Lattice constant c: calculated and measured

CuAl2-type RhZr2. Measurements give 5.606 Å (CuAl2 type) and 5.604 Å (CuAl2 type, quenched from 1000 C). Calculations give 5.534 Å with GGA-PBEsol and 5.652 Å with r²SCAN.

LaMn2Ge2 (I4/mmm). Experiment gives 10.985 Å (ThCr2Si2 type, powder, X-ray diffraction), 10.981 Å (ThCr2Si2-type tetragonal, 300 K, powder XRD) and 10.996 Å. Calculations give 10.91 Å with GGA-PBEsol and 11.13 Å with GGA-PBE.

alpha-PtO2 (P-3m1). Measurements give 4.19 Å (hexagonal). Calculations give 4.063 Å with r2SCAN+D3(BJ), 4.231 Å with HSE06+D3, 4.145 Å with PBE+D3(BJ), 4.079 Å with rev-vdW-DF2 and 4.014 Å with r2SCAN+rVV10.

hexagonal Rb3Sb. In the lab it is 11.17 Å (Na3As type) and 11.18 Å (powder, X-ray diffraction). Calculations give 11.13 Å with GGA-PBEsol and 11.25 Å with r²SCAN.

Li2BaMnV2O8 (P-3). Experiment gives 7.303 Å (293 K, diffraction). Calculations give 7.236 Å with r²SCAN and 7.297 Å with HSE.

RbCuC2 (P42/mmc). Experiment gives 8.173 Å (10 K, time-of-flight neutron powder diffraction) and 8.326 Å (X-ray powder diffraction). Calculations give 8.509 Å with HSE and 8.332 Å with r²SCAN.

RbMnSb (P4/nmm). Experiment gives 8.464 Å (diffraction). Calculations give 8.511 Å with rev-vdW-DF2 and 8.561 Å with GGA-PBEsol.

ThZn2 (P6/mmm). Measurements give 3.718 Å (X-ray diffraction) and 4.17 Å (diffraction). Calculations give 3.65 Å with r²SCAN.

YCo3Ga2 (P6/mmm). Measurements give 4.056 Å (diffraction). Calculations give 3.777 Å with GGA-PBEsol, 3.838 Å with GGA-PBE and 4.006 Å with r²SCAN.

LaCo4B (P6/mmm). Experiment gives 6.88 Å (CeCo4B type, 298 K), 6.863 Å (CeCo4B type, 298 K) and 6.86 Å (CeCo4B type, 298 K). Calculations give 6.731 Å with GGA-PBEsol, 6.714 Å with r²SCAN and 6.815 Å with GGA-PBE.

Rh3Se8 (R-3). In the lab it is 10.199 Å (diffraction). Calculations give 10.13 Å with GGA-PBEsol and 10.3 Å with r²SCAN.

Y3Ni13B2 (P6/mmm). In the lab it is 10.914 Å (298 K). Calculations give 10.88 Å with GGA-PBE and 10.78 Å with GGA-PBEsol.